## zinc tungsten oxide, thin film exposing the (001) face, about 8 Å thick ({101} on the underlying tetragonal axes)
DFT (PBEsol) results
lattice constant a: 4.669 Å
lattice constant b: 5.534 Å
mean distance to the nearest neighbour: 1.857 Å
height between the outermost atoms: 6.936 Å

## TaGe2 (P6222), Na substituting for Ta, 16.7% Na
r2SCAN meta-GGA results
lattice constant a: 4.970 Å
lattice constant c: 6.895 Å
mean distance from the doped site to its 10 nearest neighbours: 2.824 Å
change in volume per atom: 2.260 %

## YVO4 (I41/amd)
r2SCAN meta-GGA results
lattice constant a: 7.131 Å
lattice constant c: 6.296 Å
expt.: a = 7.1, c = 6.28 Å (powder XRD)

## La2Zr2O5Te2 (I4/mmm)
HSE06 hybrid DFT results
lattice constant a: 4.095 Å
lattice constant c: 27.56 Å
density: 5.718 g/cm³
mean distance to the nearest neighbour: 2.349 Å
shortest distance between two atoms: 1.940 Å

## Ba8V7O22 (R-3m), Mo substituting for V (site 4 of 4), 1 in 7
r2SCAN meta-GGA results
lattice constant a: 5.798 Å
lattice constant c: 57.62 Å
mean distance from the doped site to its 4 nearest neighbours: 1.808 Å
change in volume per atom: 1.056 %

## zircon lutetium vanadate, point defect Er_Lu, 1 in 6
DFT (PBEsol) results
lattice constant a: 7.019 Å
lattice constant c: 6.180 Å
mean distance from the doped site to its 8 nearest neighbours: 2.332 Å
change in volume per atom: 0.421 %

## Ge2Si (C2221), P substituting for Ge (site 2 of 3), 1 in 32
r2SCAN meta-GGA results
lattice constant a: 8.274 Å
lattice constant b: 8.307 Å
lattice constant c: 6.947 Å
mean distance from the doped site to its 4 nearest neighbours: 2.406 Å
change in volume per atom: -0.249 %

## Ba6Ga5O (R-3c)
r2SCAN meta-GGA results
lattice constant a: 7.860 Å
lattice constant c: 41.80 Å

## La2PdAu3Ge4 (P-4m2)
r2SCAN meta-GGA results
lattice constant a: 4.459 Å
lattice constant c: 10.41 Å

## chalcopyrite silver indium disulfide
r2SCAN meta-GGA results
lattice constant a: 5.897 Å
lattice constant c: 11.33 Å
expt.: a = 5.828, c = 11.19 Å (chalcopyrite, 298 K, low-temperature form)

## Sc5InAl2 (I4/mcm), point defect Lu_Sc (6-fold site), 1 in 20
r2SCAN meta-GGA results
lattice constant a: 7.623 Å
lattice constant c: 12.29 Å
mean distance from the doped site to its 6 nearest neighbours: 3.041 Å
change in volume per atom: 0.751 %

## Ba3HfSn2O9 (P-3m1), point defect Ge_Sn, 1 in 6
r2SCAN meta-GGA results
lattice constant a: 5.827 Å
lattice constant c: 7.138 Å
mean distance from the doped site to its 6 nearest neighbours: 1.958 Å
change in volume per atom: -1.796 %

## AuCu2Zn (Pmmm), point defect Co_Cu, 1 in 16
r2SCAN meta-GGA results
lattice constant a: 2.762 Å
lattice constant b: 3.585 Å
lattice constant c: 5.486 Å
mean distance from the doped site to its 12 nearest neighbours: 2.684 Å
change in volume per atom: 0.105 %

## Fr2WOCl5 (I4mm), point defect F_O, 1 in 4
r2SCAN meta-GGA results
lattice constant a: 7.330 Å
lattice constant c: 10.59 Å
mean distance from the doped site to its nearest neighbour: 1.877 Å
change in volume per atom: 0.580 %

## MgMnTeO6 (P312)
r2SCAN meta-GGA results
remark: not the ground state
lattice constant a: 4.965 Å
lattice constant c: 4.535 Å

## La8Ge3AsTe4 (R-3m), point defect Cl_Te (site 2 of 2), 1 in 8
r2SCAN meta-GGA results
lattice constant a: 8.953 Å
lattice constant c: 22.39 Å
mean distance from the doped site to its 6 nearest neighbours: 3.308 Å
change in volume per atom: -1.075 %

## TiRh2 (Cmmm)
r2SCAN meta-GGA results
lattice constant a: 3.843 Å
lattice constant b: 11.92 Å
lattice constant c: 3.727 Å
density: 9.868 g/cm³
mean distance to the nearest neighbour: 2.639 Å
shortest distance between two atoms: 2.606 Å

## δ-AuSn (P6_3/mmc), point defect Ga_Au, 25% Ga
r2SCAN meta-GGA results
lattice constant a: 4.463 Å
lattice constant c: 5.395 Å
mean distance from the doped site to its 8 nearest neighbours: 2.851 Å
change in volume per atom: 1.132 %

## AuInBi (P3m1), Sn substituting for In (site 1 of 3), 1 in 12
r2SCAN meta-GGA results
lattice constant a: 4.703 Å
lattice constant c: 12.43 Å
mean distance from the doped site to its 10 nearest neighbours: 3.195 Å
change in volume per atom: 0.198 %

## CuGa2AsTe2, (100) film, about 10 Å thick (on the ordered crystal's own axes)
DFT (PBEsol) results
lattice constant a: 4.151 Å
lattice constant b: 17.68 Å
mean distance to the nearest neighbour: 2.487 Å
height between the outermost atoms: 8.883 Å

## Be4SeTe3 (P-4m2), As substituting for Se, 1 in 8
r2SCAN meta-GGA results
lattice constant a: 3.917 Å
lattice constant c: 11.05 Å
mean distance from the doped site to its 4 nearest neighbours: 2.248 Å
change in volume per atom: -0.158 %

## copper zinc tin selenide (#121), Re-for-Sn substitution, substituted fraction x = 1/5
r2SCAN meta-GGA results
lattice constant a: 5.670 Å
lattice constant c: 11.35 Å
mean distance from the doped site to its 4 nearest neighbours: 2.391 Å
change in volume per atom: -1.368 %

## Y2HfGa2 (P4/mbm)
r2SCAN meta-GGA results
lattice constant a: 7.341 Å
lattice constant c: 4.321 Å
density: 7.072 g/cm³
mean distance to the nearest neighbour: 2.818 Å
shortest distance between two atoms: 2.605 Å

## SrRhAuGa2 (P4/nmm)
r2SCAN meta-GGA results
lattice constant a: 4.392 Å
lattice constant c: 10.44 Å
density: 8.687 g/cm³
mean distance to the nearest neighbour: 2.701 Å
shortest distance between two atoms: 2.474 Å

## wurtzite boron monophosphide
r2SCAN meta-GGA results
lattice constant a: 3.191 Å
lattice constant c: 5.296 Å

## MoCrMnAl (F-43m)
DFT (PBEsol) results
lattice constant a: 5.891 Å
density: 7.468 g/cm³
mean distance to the nearest neighbour: 2.551 Å
mean distance from Cr to its 8 nearest neighbours: 2.551 Å

## ZnTiF6 (R-3), Ga substituting for Zn, 1 in 4
r2SCAN meta-GGA results
lattice constant a: 5.098 Å
lattice constant c: 13.52 Å
mean distance from the doped site to its 6 nearest neighbours: 1.897 Å
change in volume per atom: -1.857 %

## K2NaSbO4 (I-4)
r2SCAN meta-GGA results
lattice constant a: 6.173 Å
lattice constant c: 7.609 Å

## In2AlSb3 (Imm2)
r2SCAN meta-GGA results
lattice constant a: 4.552 Å
lattice constant b: 13.62 Å
lattice constant c: 6.418 Å
density: 5.189 g/cm³
mean distance to the nearest neighbour: 2.729 Å
shortest distance between two atoms: 2.673 Å

## AgZn2AlS4 (I-42m), Hg substituting for Al, 1 in 4
r2SCAN meta-GGA results
lattice constant a: 5.510 Å
lattice constant c: 10.93 Å
mean distance from the doped site to its 4 nearest neighbours: 2.506 Å
change in volume per atom: 1.825 %

## Au5Ag5Sn2 (C2/m), Pd substituting for Au (next to 7 Ag, 3 Au and 2 Sn), 1 in 15
r2SCAN meta-GGA results
lattice constant a: 12.79 Å
lattice constant b: 4.151 Å
lattice constant c: 9.310 Å
mean distance from the doped site to its 12 nearest neighbours: 2.919 Å
change in volume per atom: -0.557 %

## face-centered cubic gold, point defect Zr_Au, 1 in 27
r2SCAN meta-GGA results
lattice constant a: 4.136 Å
mean distance from the doped site to its 12 nearest neighbours: 2.906 Å
change in volume per atom: 0.915 %